{"formula": "BaCuCoAs2", "sg": "#119", "case": "(100) facet, 8.3 Å thick", "xc": "PBE", "vacuum work function [eV]": 3.7}
{"formula": "In2GaSe3", "sg": "#1", "xc": "PET-MAD-S 1.6+D3(BJ) (machine-learned potential)", "remark": "without LO-TO splitting", "top zone-centre optical mode [cm-1]": 262}
{"formula": "S", "sg": "#152", "xc": "MACE-MPA-0+D3(BJ) (machine-learned potential)", "remark": "doubtful: it relaxed to a cell whose proportions differ from the given one's by over 8%", "volume [Å^3/atom]": 27, "experiment": "S (Fddd): volume 25.78 Å³/atom (diffraction)"}
{"formula": "CaC2-type LuC2", "sg": "#139", "case": "(100) facet, 5.3 Å thick", "xc": "PBEsol", "avg. NN distance rNN [Å]": 1.658, "film thickness measured between the outermost atomic centers [Å]": 3.722, "minimum interatomic distance [Å]": 1.277}
{"formula": "NaTl-type LiZn", "sg": "Fd-3m", "case": "(111) surface, 7.0 Å film", "xc": "LDA", "remark": "doubtful", "near-Fermi-level density of states (DOS, window half-width ≈ 0.2 eV) [states/eV per atom]": 0.352}
{"formula": "In4Al4P4Sb3As", "sg": "R3m", "xc": "PET-MAD-S 1.6 (machine-learned potential)", "GH [GPa]": 28.75, "Hill-averaged Young's modulus [GPa]": 74.17, "C11 [GPa]": 104.1, "C12 [GPa]": 40.29, "C13 [GPa]": 32.27, "C33 [GPa]": 112.1}
{"formula": "Sn2Sb2SeTe4", "sg": "#8", "case": "(010) facet, 6.1 Å thick", "xc": "PBEsol", "avg. NN distance rNN [Å]": 2.797, "film thickness measured between the outermost atomic centers [Å]": 3.750, "minimum interatomic distance [Å]": 2.698}
{"formula": "ordered MoS0.5Se1.5", "sg": "#156", "case": "I dopant on a S site (site 2 of 2), 1/6 substitution", "xc": "LDA", "remark": "doubtful: it includes the strain energy of another functional's geometry", "substitutional energy [eV]": 1.6}
{"formula": "TiMoS2Te2", "sg": "P-6m2", "case": "P substituting for S, 1 in 8", "xc": "LDA", "remark": "doubtful", "near-Fermi-level density of states (DOS, window half-width ≈ 0.4 eV) [states/eV per atom]": 0.568}
{"formula": "ZrGa2", "sg": "#65", "case": "(010) facet, 6.5 Å thick", "xc": "LDA", "remark": "doubtful: it includes the strain energy of another functional's geometry", "surface energy γ [J/m²]": 1.5}
{"formula": "AgCo3", "sg": "#221", "case": "(111) facet, 8.5 Å thick", "xc": "PET-OMat-S (machine-learned potential)", "surface energy γ [J/m²]": 1.4}
{"formula": "Pb3Sn2Se2Te3", "sg": "#44", "xc": "WC", "remark": "doubtful: it includes the strain energy of another functional's geometry", "formation energy per atom [eV/atom]": -0.4}
{"formula": "ordered Sn0.0625Ge0.9375", "sg": "#156", "case": "Al dopant on a Ge site (site 5 of 15), 1/45 substitution", "xc": "PBEsol", "substitutional energy [eV]": 0.3}
{"formula": "fluorite-type BaF2", "case": "neutral F vacancy, 24-atom host supercell, Ba-rich regime", "xc": "PBE", "energy of formation [eV]": 0.6}
{"formula": "GaAlNAs", "sg": "#160", "case": "neutral As vacancy, supercell size: 28 atoms", "xc": "PBEsol", "mean outward relaxation of the nearest neighbours around the defect [Å]": -0.211, "max. displacement of host atoms [Å]": 0.477}
{"formula": "hexagonal diamond Sn", "case": "(10-10) facet, d_slab = 4.0 Å, hydrogen termination", "xc": "PBE+D3", "electron affinity [eV]": 3.6}
{"formula": "KI", "sg": "Fm-3m", "case": "(001) surface, 10.8 Å film", "xc": "PW91", "computed direct gap Eg,dir [eV]": 3.922, "experiment": "bulk KI (rocksalt, Fm-3m): band gap 6.2 eV"}
{"formula": "MnFeNi2", "sg": "#123", "xc": "PBE", "incompressibility [GPa]": 154}
{"formula": "Ti3NbN4", "sg": "#123", "case": "neutral C interstitial defect, 32-atom supercell, referenced to the pure elements", "xc": "MACE-MPA-0 (machine-learned potential)", "energy of formation [eV]": 4.5}
{"formula": "RuIr", "sg": "R-3m", "case": "(11-20) surface, 9.5 Å film", "xc": "revPBE", "near-Fermi-level density of states (DOS, window half-width ≈ 0.2 eV) [states/eV per atom]": 1.293}
{"formula": "LuNi2B2C", "sg": "#139", "case": "neutral C self-interstitial, 30-atom supercell, referenced to the pure elements", "xc": "LDA", "energy of formation [eV]": 2.1}
{"formula": "AuCuSn2", "sg": "#164", "case": "(11-20) facet, 8.5 Å thick", "xc": "SevenNet-l3i5 (machine-learned potential)", "surface energy γ [J/m²]": 0.6}
{"formula": "Ti2Sn2S7Se", "sg": "#8", "xc": "LDA", "remark": "doubtful: it includes the strain energy of another functional's geometry", "formation energy per atom [eV/atom]": -0.9}
{"formula": "ordered Zr0.5Ti0.5O2", "sg": "#12", "xc": "LDA", "computed direct gap Eg,dir [eV]": 3.302, "experiment": "Zr0.5Ti0.5O2 (alloy, Pbcn): band gap 3.65 eV (diffuse reflectance at room temperature)"}